Ca3Al2O6 (I4/mmm) by r2SCAN+rVV10 -> mean atomic volume 11 A^3/atom [expt.: Ca3Al2O6 (Pm-3m): volume = 13.43 Å³/atom (diffraction)]
Ir2InB2 (Cmmm) by r²SCAN -> mean atomic volume 12 A^3/atom
Hg5TeSe4 (I-4) by r2SCAN+rVV10 -> mean atomic volume 30 A^3/atom
intermetallic BaMgIn3 (I-4m2) by r²SCAN -> mean atomic volume 30 A^3/atom